First-principles data

CuC2N3 (Cmcm) | GGA-PBEsol | calculated max. energy gap near E$_{F}$: 2.128 eV | calculated energy of the lowest unoccupied state relative to the highest occupied state: 2.128 eV
Ba$_{3}$SiO$_{5}$ (tribarium silicate) (I4/mcm, #140), Ir atom occupying a Si lattice site (IrSi), 1 out of 4 | r2SCAN+D3(BJ)-ATM (remark: doubtful) | calculated max. energy gap near E$_{F}$: 1.265 eV
Cs5AgBr4 (I4/mmm), K substituting for Cs (next to 6 Br), 20% K | GGA-PBEsol | calculated max. energy gap near E$_{F}$: 1.474 eV | calculated energy of the lowest unoccupied state relative to the highest occupied state: 1.474 eV
MgZn$_{5}$S$_{5}$Se (R3m, #160), P atom occupying a S lattice site (PS) (site 4 of 5), 1 out of 20 | r²SCAN (remark: doubtful: the moment doesn't fit the electron count, so bands are partly filled on this k-mesh) | calculated max. energy gap near E$_{F}$: 1.938 eV | calculated energy of the lowest unoccupied state relative to the highest occupied state: 0.000 eV
KBr$_{3}$ (potassium tribromide) (R$\bar{3}$m, #166), neutral K vacancy (VK), 32-atom simulation cell | HSE | calculated max. energy gap near E$_{F}$: 3.014 eV | calculated energy of the lowest unoccupied state relative to the highest occupied state: 0.000 eV | total spin magnetic moment of the cell: 1 μ_B | largest local magnetic moment (spin contribution): 0.050 μ_B
CdHgS2 (Pmc21) | HSE | calculated max. energy gap near E$_{F}$: 1.295 eV | calculated energy of the lowest unoccupied state relative to the highest occupied state: 1.295 eV
layered lithium niobite, Ca atom occupying a Li lattice site (CaLi), 1 out of 8 | r²SCAN | calculated max. energy gap near E$_{F}$: 1.819 eV | calculated energy of the lowest unoccupied state relative to the highest occupied state: 0.000 eV
Zn$_{2}$Cl$_{3}$Br (Pmm2, #25), Cd atom occupying a Zn lattice site (CdZn) (next to 2 Br and 2 Cl), 1 out of 8 | r2SCAN+D3(BJ)-ATM | calculated max. energy gap near E$_{F}$: 3.511 eV | calculated energy of the lowest unoccupied state relative to the highest occupied state: 3.511 eV
ZrTi$_{2}$Sn$_{2}$Se$_{10}$, neutral Ti vacancy (VTi) in a sheet, 30-atom simulation cell | GGA-PBEsol (remark: doubtful: the cell, or its vacuum, may be too small for this result) | calculated max. energy gap near E$_{F}$: 0.244 eV
Sr$_{4}$IrO$_{6}$ (R$\bar{3}$c, #167) | HSE | calculated max. energy gap near E$_{F}$: 2.334 eV | calculated energy of the lowest unoccupied state relative to the highest occupied state: 1.102 eV | largest local magnetic moment (spin contribution): 0.699 μ_B
InSbSe, atomically thin sheet | HSEsol | calculated max. energy gap near E$_{F}$: 1.937 eV | calculated energy of the lowest unoccupied state relative to the highest occupied state: 1.937 eV
Ca$_{3}$Al$_{2}$O$_{6}$ (tricalcium aluminate) (I4/mmm, #139), S atom occupying an O lattice site (SO) (next to 1 Al), 1 out of 30 | CAM-B3LYP | calculated max. energy gap near E$_{F}$: 7.537 eV | calculated energy of the lowest unoccupied state relative to the highest occupied state: 7.537 eV
BiBr (bismuth monobromide) (P$\bar{1}$, #2), Ge atom occupying a Bi lattice site (GeBi) (site 3 of 4), 1 out of 16 | HISS | calculated max. energy gap near E$_{F}$: 0.536 eV | calculated energy of the lowest unoccupied state relative to the highest occupied state: 0.536 eV | total spin magnetic moment of the cell: 1 μ_B | largest local magnetic moment (spin contribution): 0.328 μ_B [experimental value: undoped BiBr (C2/m): band gap 0.26 eV (4.2 K, scanning tunnelling spectroscopy away from step edges)]
HfSn$_{3}$S$_{6}$Se$_{2}$ (Pm, #6) | HSE06+D3(BJ) | calculated max. energy gap near E$_{F}$: 0.502 eV | calculated energy of the lowest unoccupied state relative to the highest occupied state: 0.502 eV
thoreaulite (Ta$_{2}$SnO$_{6}$), Si atom occupying a Sn lattice site (SiSn), 1 out of 4 | HSE | calculated max. energy gap near E$_{F}$: 2.034 eV | calculated energy of the lowest unoccupied state relative to the highest occupied state: 2.034 eV
Cd8S3Se5 (P3m1) | DFT-LDA | calculated max. energy gap near E$_{F}$: 0.384 eV | calculated energy of the lowest unoccupied state relative to the highest occupied state: 0.384 eV